{"compound": "HfZr2NbO8", "space_group": "R-3m", "system": "at p = 5 GPa", "method": "GGA-PBE", "remark": "doubtful", "D(E) averaged from about 0.4 eV below to about 0.4 eV above EF [states/eV per atom]": 0.315}
{"compound": "hexagonal boron nitride", "system": "-3% uniaxial strain parallel to [1-100]", "method": "r²SCAN", "remark": "doubtful: the cell may not be fully relaxed", "calculated direct gap Eg,dir [eV]": 4.185, "experiment": "BN (hexagonal (layered), P63/mmc): smallest direct gap 6.42 eV (film, 300 K, photocurrent excitation spectroscopy)"}
{"compound": "Au2Te2Se", "system": "atomically thin sheet, with the lattice vectors of Bi2Te2Se", "method": "HSE06", "calculated energy gap [eV]": 0.00}
{"compound": "ScAuSi", "space_group": "P-6m2", "system": "-1.5% biaxial strain in the (0001) plane, other dimensions held", "method": "SCAN", "calculated energy gap [eV]": 0.00}
{"compound": "Cd2SSe", "space_group": "R3m", "method": "PET-OMAD-S (machine-learned potential)", "heat of formation [eV/atom]": -0.59}
{"compound": "Al2AsBi", "space_group": "R3m", "method": "PET-OMAD-S (machine-learned potential)", "lowest zone-center optical phonon frequency (negative if imaginary) [1/cm]": 49.88}
{"compound": "Ag3Zn3Ge2", "space_group": "Pmm2", "system": "+2.4% isotropic strain within the (001) plane", "method": "PBE+D3", "calculated energy gap [eV]": 0.00}
{"compound": "SnSi3O8", "space_group": "Fmm2", "system": "on the lattice of GeSi3O8", "method": "GGA-PBEsol", "remark": "doubtful", "harmonic average of the effective mass of holes over crystal directions [m0]": 2.068}